Computed values

| compound | symmetry | system | functional | remark | result | experiment |
|---|---|---|---|---|---|---|
| Zr2GaN (11-20) | R3m | film thickness 9.7 Å | HSE06 | - | DOS within ~0.2 eV of E_F 0.450 states/eV per atom | - |
| Rb3As2 (110) | C2/c | film thickness 6.3 Å | N12 | - | DOS within ~0.2 eV of E_F 0.571 states/eV per atom | - |
| Rh2CoSn (100) | I4/mmm | film thickness 6.0 Å | LDA | - | net magnetic moment μ 0.57 μB per atom | - |
| ScPtPdZn (100) | I-4m2 | film thickness 6.1 Å | PBEsol | - | surface energy σ 1.72 J/m2 | - |
| AlB2 | P6/mmm | Ti_Al, site fraction 1/24 | r2SCAN | doubtful | ΔE_sub -2.85 eV | - |
| Sr3YAu4Al4 | Pm | - | MACE-MPA-0 (machine-learned potential) | - | G_H 22.33 GPa; Hill-averaged Young's modulus 58.78 GPa; largest normal-mode wavenumber at the simulation cell's Brillouin-zone center 233.2 cm-1; ΔH_mix relative to SrAuAl (Pnma) and YAuAl (Pnma) 21.90 meV atom⁻¹; ν (Hill average) 0.316; speed of sound (longitudinal, polycrystalline) 3.353 km s⁻¹ | - |
| orthorhombic CuGeO3 | - | Bi_Ge, 12.5% Bi-doped | r2SCANh | not the ground state; doubtful | calculated width of the largest electronic gap close to E_F 1.181 eV | undoped CuGeO3 (orthorhombic chain germanate, Pmma): band gap 3.5 eV (optical absorption) |
| WVS3Se | Imm2 | Se_W^{0}, 24-atom supercell | r2SCAN+D3(BJ) | - | mean outward displacement of first-shell atoms from the defect site 0.082 Å; displacement d_max of the most displaced host atom 0.126 Å | - |
| ScBi2SbTe6 | Pm | 2D slab, 2 ML | r2SCAN+D3(BJ) | doubtful | CBM depth below vacuum 4.83 eV | - |
| Gd12AsO17 | P31m | - | HSE12s | - | calculated width of the largest electronic gap close to E_F 2.186 eV; calculated E_LUMO − E_HOMO 1.065 eV; maximum site-projected spin moment 6.986 Bohr magnetons | - |
| CaYS2 | - | (110) surface slab, ~11 Å thick ({100} of the parent cubic lattice), outermost Ca replaced by Sr | SOGGA | doubtful | vacuum work function 1.84 eV | - |
| Pt7Cu | Fm-3m | Mg substituting for Cu, 1 in 4 | r2SCAN | - | unit cell dimension a 7.820 Å; doped-site bond distance d_avg, averaged over the 12 nearest neighbours 2.781 Å; change in cell volume per atom 0.552 % | - |
| TiSiO4 | I4_1md | - | LDA+U | doubtful: the cell and its end members may not have kept one structure | ΔH_mix relative to TiO2 (P42/mnm) and SiO2 (P42/mnm) 78.15 meV atom⁻¹ | - |
| CsCoC4O4 | I-4 | Cl_O, site fraction 1/16 | r2SCAN+rVV10 | - | total spin magnetic moment of the cell 1 Bohr magnetons; maximum site-projected spin moment 0.392 Bohr magnetons | - |
| SrZn3 | R-3m | (11-20) surface, 4.3 Å film | r2SCAN | - | ⟨d_NN⟩ 2.699 Å; geometric slab thickness excluding atomic radii 2.230 Å; minimum interatomic distance 2.546 Å | - |
| V3PdCu (110) | I4mm | film thickness 8.5 Å | optPBE-vdW | doubtful: it includes the strain energy of another functional's geometry | surface energy σ 2.13 J/m2 | - |
| Sc6Sb3AsSe2 (010) | C2/m | film thickness 11.8 Å | HSE06 | - | DOS within ~0.2 eV of E_F 0.399 states/eV per atom | - |
| Nb2Ru (001) | I4/mmm | film thickness 4.8 Å | PBEsol+DMFT | - | max. long-lived d moment (PM state) 0.209 Bohr magnetons; largest instantaneous d-electron local moment 1.785 Bohr magnetons; m*/m_band 1.192 | - |
| FePdSb4 (001) | P2_1/c | film thickness 12.8 Å | LDA | - | DOS within ~0.2 eV of E_F 0.545 states/eV per atom | - |
| CrFeNi14 | P4/mmm | Au_Ni (site 1 of 5), site fraction 1/28 | PBEsol | - | ΔE_sub 0.45 eV | - |
| AuHf (001) | P4/nmm | film thickness 6.3 Å | LDA | - | calculated VBM–CBM gap 0.00 eV | - |
| Hf4Zr2S3 | P-1 | - | PET-MAD-S 1.6 (machine-learned potential) | - | volume per atom 19.7 Å³ per atom | - |
| K2NaI3 | Immm | V_Na^{0}, 30-atom supercell | DD-r2SCANH | doubtful | total spin magnetic moment of the cell 1 Bohr magnetons | - |
| InAu2SnBi (001) | C2/m | film thickness 8.1 Å | SOGGA | doubtful: this method may have relaxed the cell to another structure than the given one | DOS within ~0.2 eV of E_F 0.255 states/eV per atom | - |